DFT results

HSE06 gives NaLuS2 (R-3m) a theoretical least direct gap of 4.35 eV, a density of 4.98 g/cm³ and an energy above competing phases of -166 meV/atom.
HSE06 predicts that NaLaTe2 (R-3m) has a theoretical least direct gap of 2.88 eV, a density of 4.97 g/cm³ and an energy above competing phases of -42 meV/atom.
HSE06 gives GeAsS (C2/m) a theoretical least direct gap of 0.95 eV.
HSE06 gives rock-salt PbTe (Fm-3m) a theoretical least direct gap of 1.14 eV. Experimentally, it has a smallest direct gap of 0.32 eV (rocksalt, 300 K).
HSE06 predicts that tetragonal yttrium orthoniobate has a theoretical least direct gap of 5.64 eV. Experimentally, YNbO4 (monoclinic fergusonite, C2/c) has a band gap of 4.55 eV (powder, UV-vis diffuse reflectance).
HSE06 predicts that chalcopyrite lithium gallium diselenide has a theoretical least direct gap of 3.24 eV. Experiment gives it a band gap of 3.4 eV (powder, optical band gap).
HSE06 gives wurtzite CuI (P63mc) a theoretical least direct gap of 2.75 eV. Experiment gives CuI (γ, zincblende, F-43m) a band gap of 3.12 eV (0 K, direct).
PBE0 gives CsTaB2O6 (Cm) a theoretical least direct gap of 6.24 eV and a density of 4.88 g/cm³.
B3LYP gives the beryllium tungsten nitride BeWN2 (R3m, rhombohedral) a theoretical least direct gap of 2.42 eV and a density of 10.18 g/cm³.
HSE06 gives RhGeSi2As3 (P1) a theoretical least direct gap of 1.54 eV.
HSE06 predicts that AlMgSbTe (R3m, rhombohedral) has a theoretical least direct gap of 2.15 eV.
r2SCAN+rVV10 predicts that the potassium niobium chloride K3Nb2Cl15 (C2, monoclinic) has a theoretical least direct gap of 2.24 eV.
HSE06+D3 gives I4SbTl (P2_1, monoclinic) a theoretical least direct gap of 2.40 eV, a theoretical band gap with spin-orbit coupling of 1.97 eV, a density of 5.73 g/cm³ and an energy above competing phases of 75 meV/atom.
r2SCAN gives the thallium tantalum oxide Tl5TaO5 (Cmc2_1, orthorhombic) a theoretical least direct gap of 1.62 eV.
HSE06 gives wurtzite magnesium selenide (P6_3mc, hexagonal) a theoretical least direct gap of 3.69 eV. As measured, MgSe (zinc blende, F-43m) has a band gap of 4.05 eV (300 K).
HSE06 gives antifluorite dipotassium hexachloroplatinate a theoretical least direct gap of 3.06 eV.
HSE06 predicts that AsNiP (Cc, monoclinic) has a theoretical least direct gap of 1.47 eV.
HSE06 predicts that Zn2SeS (P-4m2) has a theoretical least direct gap of 2.68 eV, a density of 4.67 g/cm³ and an energy above competing phases of 11 meV/atom.
HSE06 gives Br6Hg3Te2Zr (P2_1/c, monoclinic) a theoretical least direct gap of 3.20 eV.
r2SCAN+rVV10 gives I2O3Tl2 (C2/m, monoclinic) a theoretical least direct gap of 2.64 eV.
HSE06 gives Cs2HfSSe2 (Cmcm, orthorhombic) a theoretical least direct gap of 2.45 eV.
r2SCAN+rVV10 predicts that the lithium mercury chloride Li2HgCl4 (I-42m, tetragonal) has a theoretical least direct gap of 3.32 eV.
r2SCAN+rVV10 predicts that B2F7Rb (Cm, monoclinic) has a theoretical least direct gap of 8.90 eV.
HSE06 predicts that CFKMgO3 (P-6, hexagonal) has a theoretical least direct gap of 7.63 eV.
HSE06 gives KTlCu2O2 (Imm2) a theoretical least direct gap of 2.12 eV.
HSE06 gives RbIO3 (R3m) a theoretical least direct gap of 4.26 eV, a theoretical band gap with spin-orbit coupling of 4.07 eV, a density of 4.48 g/cm³ and an energy above competing phases of -103 meV/atom. Experiment gives RbIO3 (R3m) a band gap of 4.0 eV (powder) and a density of 4.471 g/cm³ (305 K).
r2SCAN gives Br3I3OSr4 (P6_3mc, hexagonal) a theoretical least direct gap of 4.76 eV and a theoretical band gap with spin-orbit coupling of 4.57 eV.
r2SCAN gives the sodium thallium fluoride Na3TlF6 (P-3c1, trigonal) a theoretical least direct gap of 4.26 eV.
HSE06 predicts that CdN2Si (Pmc2_1, orthorhombic) has a theoretical least direct gap of 2.48 eV and a density of 5.93 g/cm³.
HSE06 gives the potassium cadmium telluride K2CdTe2 (Immm, orthorhombic) a theoretical least direct gap of 1.30 eV.
r2SCAN predicts that the lithium barium silver hydride LiBa2AgH6 (P4/mmm, tetragonal) has a theoretical least direct gap of 0.74 eV.
r2SCAN gives ClCsFI (P2_1/m, monoclinic) a theoretical least direct gap of 3.03 eV.